{"compound": "Pt2Cu5Ag", "space_group": "I4/mmm", "method": "EAM (force field)", "Hill shear modulus [GPa]": 40.91, "Young's modulus (Voigt–Reuss–Hill average) [GPa]": 111.6, "maximum phonon frequency at Γ (simulation cell) [cm^-1]": 268.4, "Poisson's ratio (Hill)": 0.364, "polycrystalline longitudinal elastic wave velocity v_l [km/s]": 3.798, "transverse elastic wave velocity in the polycrystal [km/s]": 1.756}
{"compound": "RbTaSCl4", "space_group": "C2", "method": "PET-OMAD-S (machine-learned potential)", "average volume per atom [Å³ per atom]": 27}
{"compound": "Nb3Ru2Cu intermetallic", "space_group": "P4/mmm", "method": "HSE12", "average DOS within approximately ±0.2 eV of the Fermi level [states/eV per atom]": 0.599}
{"compound": "2H-ScCuO2", "space_group": "P6_3/mmc", "system": "uniaxial strain ε = -3% along [1-100]", "method": "HSE12", "calculated minimum direct energy gap [eV]": 4.175, "observed": "unstrained ScCuO2 (3-layer polytype, R-3m): optical gap = 3.88 eV (powder, UV-vis absorption spectra)"}
{"compound": "barium tin oxide Ba2Sn3O8", "space_group": "C2/m", "method": "PBEsol+D3", "average volume per atom [Å³ per atom]": 16}
{"compound": "Zr2AlC MAX phase", "space_group": "P6_3/mmc", "method": "r2SCAN", "average volume per atom [Å³ per atom]": 17}
{"compound": "YAgO", "space_group": "P4/nmm", "method": "MS2", "average DOS within approximately ±0.2 eV of the Fermi level [states/eV per atom]": 0.144}
{"compound": "CuSeO3", "space_group": "P-1", "system": "at 8 GPa", "method": "r2SCAN+D4", "remark": "not the ground state", "magnetic moment [μ_B/atom]": 0.2, "observed": "CuSeO3 (Pnma) at ambient pressure: saturation moment per atom = 0.14 μB (powder, magnetometry)"}
{"compound": "zirconium niobium molybdenum sulfide ZrNb2MoS8", "space_group": "P3m1", "method": "optPBE-vdW", "remark": "doubtful", "E_f [eV atom⁻¹]": -1.2}
{"compound": "wurtzite zinc telluride", "space_group": "P6_3mc", "method": "LDA", "average volume per atom [Å³ per atom]": 27, "observed": "volume = 27.59 Å³/atom (diffraction)"}
{"compound": "Cd4S3Te", "space_group": "Cm", "method": "PBEsol+D3(BJ)", "electron effective mass m* [m_e]": 0.09}
{"compound": "ScNi2Al intermetallic", "space_group": "P6_3/mmc", "method": "MACE-MPA-0 (machine-learned potential)", "Hill shear modulus [GPa]": 54.12, "Young's modulus (Voigt–Reuss–Hill average) [GPa]": 140.6, "elastic modulus C11 [GPa]": 202.3, "elastic modulus C12 [GPa]": 85.90, "elastic modulus C13 [GPa]": 78.19, "elastic modulus C33 [GPa]": 164.8}
{"compound": "TiCoPtGa intermetallic", "space_group": "I-4m2", "system": "at 2 GPa", "method": "PBEsol", "average DOS within approximately ±0.2 eV of the Fermi level [states/eV per atom]": 0.444, "⟨v_F⟩ [10⁵ m/s]": 2.191}
{"compound": "LaGaSeS", "space_group": "Pm", "method": "r2SCAN", "remark": "without LO-TO splitting", "highest-frequency Γ mode without LO–TO splitting [cm^-1]": 230}
{"compound": "YSH", "space_group": "P63/mmc", "method": "LDA", "average volume per atom [Å³ per atom]": 14}
{"compound": "Mg2ZnCd3Se4Te2", "space_group": "Cm", "method": "PET-OMAD-S (machine-learned potential)", "average volume per atom [Å³ per atom]": 29}